Calculated properties

At the r²SCAN level, WAl3 in Fmmm shows a density of states within about 0.4 eV of the Fermi level of 0.613 states/eV per atom.
According to r2SCAN+D3(BJ), the point defect $\mathrm{Zn_{Mg}}$ (next to 3 Mg, 1 Pd and 3 Rh) in PdRh$_2$Mg$_6$ in P$\bar{3}$m1 (site fraction 1/24) has a substitution energy of -0.14 eV.
According to PET-OMat-S (machine-learned potential), FeMnAs in F$\bar{4}$3m has a formation energy of -0.15 eV/atom.
According to SOGGA, the point defect $\mathrm{Ge_{Ga}}$ (site 6 of 7) in AlGa$_7$P$_2$As$_6$ in R3m (site fraction 1/21) (remark: doubtful: it includes the strain energy of another functional's geometry) has a substitution energy of 1.38 eV.
According to DFT-LDA, the point defect $\mathrm{Sb_{Te}}$ in MnPd$_2$Te$_4$ in I4$_1$/amd (site fraction 1/16) has a density of states within about 0.4 eV of the Fermi level of 0.647 states/eV per atom, a spin polarisation near the Fermi level of -14.66 %, a net spin moment of the cell of 8.663 μB and a largest spin moment on one atom of 2.612 μB.
According to DFT-LDA, Sn$_2$IrRhBa in I$\bar{4}$m2 has a computed band gap of 0.00 eV.
At the CAM-B3LYP level, wurtzite InAs in P6$_3$mc shows a computed widest gap near the Fermi level of 2.842 eV and a computed gap between filled and empty levels of 2.842 eV. In the lab, InAs (wurtzite, P63mc) shows a band gap of 0.48 eV (nanostructure, 10 K, polarized photocurrent spectroscopy).
At the optPBE-vdW level, the point defect $\mathrm{Ta_{Zr}}$ in Au$_6$ZrMg in C2/m (site fraction 1/4) shows a substitution energy of 1.99 eV.